First-principles data

According to DFT (r2SCAN), GeO2 (germanium(IV) oxide) (Pbcn, orthorhombic) has a shear modulus μ of 153 GPa and a modulus of elasticity in tension of 381 GPa. As measured, GeO2 (amorphous) has a Young's modulus of 43 GPa. As measured, GeO2 (amorphous, vitreous) has a shear modulus of 18.9 GPa (77 K).
At the band alignment (HSE06, as a correction to r2SCAN) level, the (211) surface of Sc2HfO5 (P-1) (against: GaAs) shows a HSE06 barrier min(Φe, Φh) for injection from GaAs at the most stable surface of 2.19 eV.
According to r2SCANh, CaSn2Te3 (Immm, orthorhombic) has a calculated band gap of 1.0 eV.
At the r2SCAN+U level, Ni29Ir2O32 (R-3m, rhombohedral) shows an incompressibility of 205 GPa.
According to DFT (r2SCAN), Hf3VC4 (C2/m, monoclinic) has a calculated band gap of 0.0 eV.
According to r2SCAN+rVV10, Al2Hf3N6 (R-3m, rhombohedral) has a mass per unit volume of 9.10 g/cm^3, an energy above the lowest-energy combination of other phases of 113 meV/atom and a cohesive energy per atom of 6.86 eV per atom.
At the r2SCAN+rVV10 level, the (201) surface of Li6MgTe4 (P42/nmc) shows an electron affinity χ from a semilocal functional of 1.91 eV and a semilocal IP of 4.90 eV.
At the r2SCAN+U+rVV10 level, CuMgTeSe3O10 (P1, triclinic) shows a shear modulus μ of 21 GPa and a modulus of elasticity in tension of 52 GPa.
According to r2SCAN, from the Fermi surface, Heusler Co2TaAl has a mean plasma frequency of 3.23 eV.
According to hybrid DFT (HSE06), SrGeO3 (Pm-3m) has a calculated band gap of 2.0 eV. Measurements on it find a band gap of 2.7 eV (cubic perovskite).
At the DFT (r2SCAN) level, FeAs3 (C2/c) shows a volume per atom of 17 Å³/atom.
According to DFT (r2SCAN), a (001) slab of PdCu47Ge6 (P1, triclinic) has an E_surf of 0.6 J/m^2.
At the DFT (r2SCAN) level, ZrNiSb (F-43m) (elements: metals) (remark: another defect is cheaper) shows a lowest energy change on exchanging the positions of two dissimilar atoms of 3.03 eV.
According to DFT (r2SCAN), Cs4TeO5 (I4, tetragonal) has a mass per unit volume of 5.15 g/cm^3 and a cohesive energy per atom of 3.46 eV per atom.
At the DFT (PBEsol) level, SrTi2N3 (Immm, orthorhombic) shows a volume per atom of 12 Å³/atom.
At the DFT (r2SCAN) level, TlZnRhSe3 (R3m, rhombohedral) shows a total magnetic moment per atom of 0.0 μ_B/atom.
At the DFT (r2SCAN) level, NbSiO4 (I41/amd, tetragonal) shows a total magnetic moment per atom of 0.0 μ_B/atom.
According to DFT (r2SCAN), Zn2SnO4 (P4122) has a calculated band gap of 2.0 eV.
At the r2SCAN+rVV10 level, elpasolite Cs2NaBiBr6 shows a total magnetic moment per atom of 0.0 μ_B/atom.
At the DFT (PBEsol) level, B1 thorium(IV) carbide shows a calculated band gap of 0.0 eV. In experiments on it, the band gap is 0 eV (a metal, no gap).
According to r2SCAN+rVV10, the (100) surface of GaGe2Bi (I-42d) has an E_surf of 0.7 J/m^2.
At the hybrid DFT (HSE06) level, Mg11As4Se5 (C2/m, monoclinic) shows a calculated lowest direct bandgap of 2.24 eV and a calculated fundamental gap including spin–orbit effects of 2.21 eV.
According to DFT (r2SCAN), Co2FeAl (Fm-3m) has a mass per unit volume of 7.36 g/cm^3, an energy above the lowest-energy combination of other phases of -8 meV/atom, a cohesive energy per atom of 4.82 eV per atom and a DOS at the Fermi level of 0.23 per eV per atom.
According to r2SCAN+rVV10, a (21-30) slab of Rb2Na (P63/mmc, hexagonal) has a WF of 2.1 eV.